First-principles data

formula & space group & case & functional & result & lab value \\
\hline
SrZr2Pt2 & I4/mmm & - & DFT-LDA & DOS within ~0.4 eV of E_F 0.595 states/eV per atom & - \\
Mn4CoNi15 & P4/mmm & Cu-for-Mn substitution (site 1 of 2), 12.5% Cu-doped & r²SCAN+rVV10 & DOS within ~0.4 eV of E_F 0.728 states/eV per atom; spin polarisation of the electronic states near the Fermi level -50.50 %; net magnetic moment of the simulation cell (spin only) 49.89 μB; highest spin magnetic moment among all atomic sites 3.652 μB & - \\
Sc5Ge3 & P63/mcm & - & r²SCAN+SOC & DOS within ~0.4 eV of E_F 0.577 states/eV per atom & - \\
Zr13Re2Te12 & Cm & large pair separation & r2SCAN meta-GGA & DOS within ~0.4 eV of E_F 0.549 states/eV per atom & - \\
Nb3Mo5CN7 & Pm & neutral Nb vacancy (site 1 of 3), 32-atom host supercell & r²SCAN+D3(BJ)-ATM & DOS within ~0.4 eV of E_F 0.298 states/eV per atom & - \\
ZrCu4Al & F-43m & - & GGA-PBEsol & DOS within ~0.4 eV of E_F 0.563 states/eV per atom & - \\
SrMg5Zn2 & Immm & neutral Mg vacancy (9-fold site), 24-atom host supercell & AM05 & DOS within ~0.4 eV of E_F 0.493 states/eV per atom & - \\
Fe3Pt & Pm-3n & - & GGA-PBEsol & DOS within ~0.4 eV of E_F 0.884 states/eV per atom; spin polarisation of the electronic states near the Fermi level -42.98 %; highest spin magnetic moment among all atomic sites 2.720 μB & Fe3Pt (Pm-3m): ordered moment = 2.7 μB (for Fe) \\
LaGa2 & Fd-3m & Pb substituting for Ga, 3.12% Pb & GGA-PBEsol & DOS within ~0.4 eV of E_F 0.572 states/eV per atom & - \\
Ru5Rh2Al7 & P2/m & Fe-for-Rh substitution, substitution level 1/4 & GGA-PBEsol & DOS within ~0.4 eV of E_F 0.647 states/eV per atom; spin polarisation of the electronic states near the Fermi level -13.29 %; net magnetic moment of the simulation cell (spin only) 2.439 μB; highest spin magnetic moment among all atomic sites 2.000 μB & - \\
TiMoSiGe & Pmm2 & - & DFT-LDA & DOS within ~0.4 eV of E_F 0.663 states/eV per atom & - \\
Sn5Ge7 & Cm & Si-for-Ge substitution (site 2 of 7), 14.3% Si-doped & OFR2 & DOS within ~0.4 eV of E_F 0.076 states/eV per atom & - \\
Co2Sn3 & P63/mmc & - & MS-PBEl & DOS within ~0.4 eV of E_F 0.758 states/eV per atom & - \\
TaW5Mo & Fmm2 & V substituting for W (site 1 of 5), 10% V & HSE06 hybrid DFT & DOS within ~0.4 eV of E_F 0.369 states/eV per atom & - \\
HfTi3C2Si2 & Pm & - & TM & DOS within ~0.4 eV of E_F 0.447 states/eV per atom & - \\
B6N3P2As & P3m1 & neutral N vacancy (site 2 of 3), 48-atom host supercell & GGA-PBEsol & DOS within ~0.4 eV of E_F 0.092 states/eV per atom & - \\